Simulation summary

Within r²SCAN, Al2Ge4Pd3 (space group I4/mcm, tetragonal) is found to have a net moment of 0.0 μB/atom.

F4NaTl (space group I41/amd, tetragonal) was studied in an optimally tuned hybrid (PBE-based, with a spin-orbit correction), where its calculated excess of the least direct gap over the band gap, by the optimally tuned hybrid equals 0.05 eV.

Experiment gives GeMg2O4 (Fd-3m) a volume of 10.01 Å³/atom (diffraction). GeMg2O4 (space group P4122, tetragonal) was studied in HSE06, where its volume equals 10 Å³/atom.

kesterite-type Cu2SiTe4Zn was studied in r²SCAN, where its volume equals 27 Å³/atom.